Computed values

HfCrAlC in P-6m2, neutral Al interstitial, 32-atom simulation cell / mBEEF (remark: doubtful) / total spin moment per cell: 15.69 Bohr magnetons
MgPb₃S₂Se₂ in Pmm2, neutral missing Se atom (site 1 of 2), supercell size: 32 atoms, reference: pure elements / SevenNet-0 (machine-learned potential) / formation enthalpy: 1.64 eV
Mg₂Eu, thin film exposing the (10-10) face, ~11 Å thick, outermost Eu replaced by Sr / GGA-PBEsol / workfunction: 2.82 eV
Zr₆GeSb₂ in P-62m / GGA-PBEsol / cell volume per atom: 21.3 Å³ per atom
WTi₂VC₄(11-20) slab in R3m, film thickness 4.5 Å / HSE12s / calculated energy gap: 0.00 eV
TiHfCN(110) slab in P4/mmm, film thickness 6.6 Å / optB88-vdW / workfunction: 3.32 eV
Zr2S in Cmcm / OFR2 / calculated energy gap: 0.00 eV
hexagonal K3Bi in P63/mmc, (0001) surface, 21.7 Å film / r²SCAN+SOC / CBM depth below vacuum: 2.00 eV
Pt2NiCu3 in I41/amd, (001) surface, 5.5 Å film / r2SCAN meta-GGA / average nearest-neighbor distance: 2.549 Å / separation of the film's two opposite outermost atomic planes: 3.502 Å / minimum nearest-neighbour distance: 2.548 Å
HfNbSn(001) slab in I4/mmm, film thickness 22.7 Å / r2SCAN meta-GGA / specific surface energy: 1.20 J m-2
Mg₃IrCu₂(10-10) slab in P-3m1, film thickness 3.8 Å / r2SCAN meta-GGA (remark: doubtful) / electronic DOS in a window of about ±0.2 eV centered on the Fermi energy: 0.301 states/eV per atom
Sr₂PtAuN in P4/mmm, neutral Au interstitial, 30-atom simulation cell / SCAN+rVV10 / electronic DOS in a window of about ±0.4 eV centered on the Fermi energy: 0.404 states/eV per atom
SrInAlTe₄(100) slab in P4/nbm, film thickness 4.1 Å / GGA-PBEsol / specific surface energy: 0.24 J m-2
Y₂Cu₂GeSn(11-20) slab in P3m1, film thickness 4.4 Å / MACE-MPA-0 (machine-learned potential) / specific surface energy: 1.16 J m-2
gamma-Nb₄N₃ in I4/mmm / r²SCAN+rVV10 / electronic DOS in a window of about ±0.4 eV centered on the Fermi energy: 0.376 states/eV per atom
MgRh₂Zn in P4/mmm, neutral Mg antisite on the Zn site, 32-atom simulation cell / optPBE-vdW / electronic DOS in a window of about ±0.4 eV centered on the Fermi energy: 0.789 states/eV per atom
Y₃Zn₂Ga, thin film exposing the (110) face, ~8 Å thick, outermost Ga replaced by Sn / HSEsol / electronic DOS in a window of about ±0.2 eV centered on the Fermi energy: 0.564 states/eV per atom
HfNb3C4 in Cmmm / DFT-LDA / electronic DOS in a window of about ±0.4 eV centered on the Fermi energy: 0.338 states/eV per atom
W₂S₃Se in Imm2, neutral missing Se atom, supercell size: 24 atoms, reference: pure elements / PET-OMat-S+D3(BJ) (machine-learned potential) / formation enthalpy: 3.10 eV
La2RhBi4 in P-4m2, Si substituting for Bi (site 2 of 3), 1 in 16 / r²SCAN+SOC (remark: doubtful: it includes the strain energy of another functional's geometry) / substitution energy: 1.41 eV
In₇P₃As₃Sb in Imm2 / r2SCAN meta-GGA / unit-cell edge length a: 4.305 Å / cell parameter along the b axis: 4.306 Å / lattice constant c: 42.55 Å
HfPdSi in P31m / DFT-LDA / electronic DOS in a window of about ±0.4 eV centered on the Fermi energy: 0.441 states/eV per atom
barite (BaSO₄) / HSE06 hybrid DFT / unit-cell edge length a: 8.911 Å / cell parameter along the b axis: 5.507 Å / lattice constant c: 7.200 Å / mass density: 4.388 g/cm3 / average nearest-neighbor distance: 1.690 Å / minimum nearest-neighbour distance: 1.461 Å [measured: a = 8.881, b = 5.454, c = 7.157 Å (293 K, diffraction, on the paper's own axes), density 4.5 g/cm³ (orthorhombic, 298 K)]
La2NbIr4Ge3 in P-4m2 / BLYP / electronic DOS in a window of about ±0.4 eV centered on the Fermi energy: 0.626 states/eV per atom